First-principles data

## B₄NPAs₂ (Pmm2)
GFN1-xTB (tight binding) results
mean atomic volume: 14 Å3/atom

## SrPbSn₂O₆ (P4/mmm)
GGA-PBEsol results
mass density: 7.738 g/cm^3
⟨dNN⟩: 2.200 Å
a-axis length: 4.070 Å
c-axis length: 8.140 Å
Sn-site bond length averaged over the 6 nearest neighbours: 2.035 Å

## WTi2CrN4 (P-3m1)
SevenNet-0 (machine-learned potential) results
remark: not the ground state
mean atomic volume: 10 Å3/atom

## Ba₂CdSnH₈ (P4mm)
PET-OMat-S (machine-learned potential) results
remark: doubtful: it includes the strain energy of another functional's geometry
enthalpy of formation: -0.1 eV/atom

## Pt2GeSi (Pmc21)
rVV10 results
calculated energy gap: 0.0 eV

## Ir₃Ga (Pm3̄m)
GGA-PBEsol results
softest optical mode frequency at q = 0 (negative if unstable): 85.88 cm-1

## La₄SbBi₃ (Pm3̄m)
AM05 results
remark: doubtful
vL (polycrystal): 3.149 km/s
transverse elastic wave velocity in the polycrystal: 1.547 km/s
elastic-constant Debye temperature TD: 158.2 K

## indium monobismuthide (R3̄m)
GGA-PBE results
calculated energy gap: 0.0 eV

## hcp La (P63/mmc), +3% biaxial strain in the (0001) plane
r²SCAN results
remark: doubtful
mean density of states in a window of roughly ±0.2 eV centred on EF: 1.474 states/eV per atom

## α-Zn3P2 (P42/nmc), -0.8% uniaxial strain along [100]
GGA-PBE results
c-axis length: 11.46 Å
mass density: 4.581 g/cm^3
⟨dNN⟩: 2.365 Å
shortest bond length from Zn to its first coordination sphere: 2.332 Å
d_max from Zn to its first coordination shell: 2.610 Å
strain averaged over the two transverse directions: 0.204 %
lab value: unstrained Zn3P2 (tetragonal D5_9 type, P42/nmc): density 4.55 g/cm³; unstrained Zn3P2 (tetragonal, P42/nmc): a = 8.113, c = 11.473 Å

## Ti₂TaMoSi₄ (Pmm2), (001)-plane biaxial strain: -0.75%
GGA-PBEsol results
mean atomic volume: 15 Å3/atom

## HgCdSTe (R3m), at 2 GPa
GGA-PBEsol results
(V − V0)/V0: -3.666 %

## alpha-thorium disilicide
PET-OMat-S (machine-learned potential) results
mean atomic volume: 21 Å3/atom
lab value: volume 20.35 Å³/atom (diffraction)

## TaVO₅ (P2/m)
GGA-PBE results
V-site bond length averaged over the 6 nearest neighbours: 1.976 Å

## Ni₄SiPd₃ (Pm)
PET-OMat-S (machine-learned potential) results
enthalpy of formation: -0.2 eV/atom

## Cd2OSe (R-3m)
PBE+U results
mean density of states in a window of roughly ±0.2 eV centred on EF: 0.158 states/eV per atom
Fermi-surface average of vF: 3.377 10⁵ m/s

## Ru5Co (P-6m2)
optB88-vdW results
mean density of states in a window of roughly ±0.2 eV centred on EF: 0.919 states/eV per atom
spin polarization near the Fermi level: -2.19 %
maximum site-projected spin moment: 1.084 μ_B

## ordered Mg₀.₅Zn₀.₅O (P3m1)
GGA-PBE results
enthalpy of formation: -2.0 eV/atom

## tantalum(IV) carbide (P6̄m2), same cell size and shape as TaN
r²SCAN results
mean density of states in a window of roughly ±0.2 eV centred on EF: 0.699 states/eV per atom
Fermi-surface average of vF: 4.272 10⁵ m/s

## TiCo6Ge3Si3 (P3m1), -2% biaxial strain in the (0001) plane
GGA-PBE results
a-axis length: 4.853 Å
c-axis length: 7.659 Å
mass density: 7.479 g/cm^3
⟨dNN⟩: 2.397 Å
shortest bond length from Si to its first coordination sphere: 2.354 Å
d_max from Si to its first coordination shell: 2.544 Å

## Li₆CSe (P6̄m2), 12 GPa
GGA-PBEsol results
a-axis length: 3.789 Å
c-axis length: 6.770 Å
mass density: 2.617 g/cm^3
⟨dNN⟩: 2.052 Å

## BiTaSe₄ (I4₁/a)
LDA results
calculated energy gap: 0.4 eV

## stishovite (silicon(IV) oxide), 8 GPa
MACE-MPA-0+D3(BJ) (machine-learned potential) results
mean atomic volume: 8 Å3/atom
lab value: SiO2 (P42/mnm) at ambient pressure: volume 7.75 Å³/atom (diffraction)

## LuNi₂Si₂ (I4/mmm), (001)-plane biaxial strain: -3%
GGA-PBEsol results
mean atomic volume: 14 Å3/atom